Calculated properties

| crystal | space group | system | functional | remark | calculated energy gap [eV] | experiment |
|---|---|---|---|---|---|---|
| PbSb2O6-type strontium metaantimonate (10$\bar{1}$1) surface | #162 | 3.5 Å slab | LDA | - | 1.79 | bulk SrSb2O6 (P-31m): band gap = 5.0 eV (powder, optical) |
| In$_2$N$_5$Sc$_3$ | #12 | - | PBEsol | - | 1.12 | - |
| CdI$_4$Mg | #11 | - | PBE0 | - | 4.22 | - |
| CdHgSe$_4$Zn$_2$ | #111 | - | HSE06 | - | 1.21 | - |
| Al$_3$As$_2$InSb$_2$ | #35 | - | GW (G0W0@PBE) | - | 0.96 | - |
| C$_5$MoNbSi$_3$ | #8 | - | PBEsol | - | 0.00 | - |
| antifluorite sodium oxide | - | - | SCAN | - | 2.34 | - |
| S$_3$SeSn$_2$ | #6 | - | HSE06 | - | 1.41 | - |
| CdHgS2 | P3m1 | (11-20) surface, 4.1 Å film | rev-vdW-DF2 | - | 1.82 | - |
| Ge₄SSeTe₂ | P2₁/m, #11 | - | HSE06 | - | 0.67 | - |
| Sb2SeTe2 | R-3m | sheet, 3 layers | PBE+D4 | - | 0.34 | bulk Sb2SeTe2 (alloy, R-3m): band gap = 0.24 eV (300 K, infrared transmission) |
| Th2S3-type titanium(III) oxide | - | - | PBE | doubtful: the gap is so narrow that the bands may be crossed or inverted | 0.13 | Ti2O3 (R-3c): band gap = 0.1 eV |